Computed values

crystal & space group & case & method & remark & mean atomic volume [Å³ per atom] & lab value \\
\hline
PtZn7 & Fm-3m & - & WC & - & 13.6 & - \\
Sn2Se3 & R-3m & - & LDA & - & 24.3 & - \\
YAgAl & #12 & - & SCAN+rVV10 & - & 21.0 & - \\
BaAgSeF & #129 & - & vdW-DF3-opt1 & - & 21.6 & - \\
CsRb$_{4}$CuSb$_{2}$ & #166 & - & HSE06 & - & 41.5 & - \\
Sc4BSb2 & I4/mmm & -3% biaxial strain in the (100) plane & PBEsol & - & 20.2 & - \\
AgZn$_{2}$GaTe$_{4}$ & #121 & - & N12 & - & 29.2 & - \\
KAcCl$_{4}$ & #166 & - & PBEsol & - & 30.7 & - \\
stannite-type copper zinc germanium selenide & - & +3% strain applied along the [110] axis & PET-OMAD-S (machine-learned potential) & - & 21.6 & unstrained Cu2ZnGeSe4 (I-42m): volume = 21.73 Å³/atom (diffraction) \\
Hf$_{3}$ScP$_{2}$ & #115 & - & PET-OMat-S (machine-learned potential) & - & 17.8 & - \\
Sc2AuTl & P4/mmm & - & vdW-DF3-opt1 & - & 20.7 & - \\
tristrontium dibismuthide & #164 & - & PET-MAD-S 1.6 (machine-learned potential) & - & 41.2 & - \\
Nb2Ru3 & I4/mmm & - & PBEsol & - & 15.3 & - \\
NaNdSe$_{2}$ & #166 & - & MS1 & - & 27.4 & - \\
Ta$_{6}$VFe & #69 & - & PET-OMat-S (machine-learned potential) & - & 16.7 & - \\
Au2Pt7 & P-31m & - & r2SCAN+rVV10 & - & 15.5 & - \\
In$_{2}$Ga$_{2}$PSb$_{3}$ & #156 & pressurized to 6 GPa & PBEsol & - & 26.6 & - \\
MoW3 & Cmcm & - & PBEsol & - & 15.6 & - \\
ZrPtSe$_{3}$Te & #8 & - & rev-vdW-DF2 & - & 25.2 & - \\
trinickel tetrasulfide & #227 & pressurized to 8 GPa & PBEsol & - & 13.7 & Ni3S4 (Fd-3m) at ambient pressure: volume = 15.10 Å³/atom (diffraction) \\
silver tetracyanoborate & #215 & - & r2SCAN & - & 18.9 & - \\
CdMn$_{3}$Se$_{2}$Te$_{2}$ & #160 & pressurized to 0.5 GPa & HSE06 & not the ground state & 29.9 & - \\
La$_{2}$PdPtGe$_{2}$N$_{2}$ & #115 & -1.6% strain applied along the [110] axis & r2SCAN & - & 17.5 & - \\
ZrRh$_{6}$Al & #123 & biaxial ε$_{∥}$ = -1%, (001) plane & SevenNet-0 (machine-learned potential) & - & 14.9 & - \\